ilmenite-type CaSnO3 (-4.5% biaxial strain in the (0001) plane, other dimensions held) was studied in DFT (r2SCAN), where its calculated energy band gap equals 4.5 eV. Measurements on unstrained CaSnO3 (R-3) find a band gap of 4.4 eV (powder, optical absorption).
Within DFT (PBEsol), AgCuBi (I4/mmm) (on the lattice of AgCuSn) is found to have a calculated energy band gap of 0.0 eV.
Within revM11, rhombohedral Bi2Se3 (R-3m) (+3% uniaxial strain along [1-100], other dimensions held) is found to have a calculated energy band gap of 5.3 eV. Experiment gives unstrained Bi2Se3 (tetradymite, R-3m) a band gap of 0.27 eV (298 K).
Within hybrid DFT (HSE06), Ta2Ir (I4/mmm) is found to have a calculated energy band gap of 0.0 eV.
Within hybrid DFT (HSE06), Rb2SiSb2 (Ibam) is found to have a calculated energy band gap of 1.2 eV.
Ag2CdSiS3Te (#6) was studied in DFT (PBEsol), where its calculated energy band gap equals 0.4 eV.
Within DFT (PBEsol), MnAu14Sn (P4/mmm) is found to have a calculated energy band gap of 0.0 eV.
Within DFT (r2SCAN), Sc3Al (#221) is found to have a calculated energy band gap of 0.0 eV.
Fe7Ni (#47) (-1.5% biaxial strain in the (001) plane) was studied in PBEsol+DMFT, where its calculated energy band gap equals 0.0 eV.
Within DFT (r2SCAN), RaCrS2 (#129) (+3% biaxial strain in the (001) plane) is found to have a calculated energy band gap of 0.0 eV.
ordered Cd0.6Hg0.4S (#44) was studied in hybrid DFT (HSE06), where its calculated energy band gap equals 1.3 eV.
Within DFT (r2SCAN), RbSeO2F (#11) is found to have a calculated energy band gap of 3.8 eV.
Within rVV10, CuSnO2 (#12) is found to have a calculated energy band gap of 0.2 eV.
Within hybrid DFT (HSE06), LaPdAl5 (P4/mmm) is found to have a calculated energy band gap of 0.0 eV.
Within PBEsol+DMFT, RuCo2GeSi2 (#38) (+1% uniaxial strain along [001]) is found to have a calculated energy band gap of 0.0 eV.
Within r2SCAN+rVV10, Hf2Co2Ag (#127) is found to have a calculated energy band gap of 0.0 eV.
Within DFT (PBEsol), CrGe2 (#180) is found to have a calculated energy band gap of 0.2 eV.
ordered AlP0.25As0.25Sb0.5 (#8) (-1.5% uniaxial strain along [001]) was studied in GW (G₀W₀@r2SCAN), where its calculated energy band gap equals 1.6 eV.
Mn2IrCo2PdGa2 (P-4m2) (-1.2% biaxial strain in the (001) plane) was studied in PBEsol+DMFT, where its calculated energy band gap equals 0.0 eV.
Within HISS, hexagonal Cr2N is found to have a calculated energy band gap of 0.0 eV. Measurements on it find a band gap of 0 eV (metallic, no gap).
Within B3LYP, CoPtF6 (#148) is found to have a calculated energy band gap of 3.2 eV.
Within DFT (r2SCAN), CeRu2CP (#63) is found to have a calculated energy band gap of 0.0 eV.
AuTaS3 (#63) (at 12 GPa) was studied in DFT (PBEsol), where its calculated energy band gap equals 0.0 eV.
montroydite (HgO) (Pnma) (-2.4% biaxial strain in the (010) plane, other dimensions held) was studied in HSE06+D3, where its calculated energy band gap equals 2.7 eV. Experimentally, unstrained HgO (Pnma) has a band gap of 2.19 eV (powder, photoconductivity).